Task: estimate the r2SCAN result for NiZrH₃ (space group Cmcm).
Answer: volume 8 Å³/atom

Q: What does r2SCAN give for Rh2SnGe (space group P21)?
A: The volume is 16 Å³/atom.

Task: estimate the PBEsol result for 413 MAX phase Ti₄AlN₃.
Answer: volume 11 Å³/atom
When Ti4AlN3 (P63/mmc) is measured, the volume is 11.33 Å³/atom (diffraction).

Task: estimate the r2SCAN result for Mg2Rh3P (space group Cmmm) (no spin).
Answer: volume 14 Å³/atom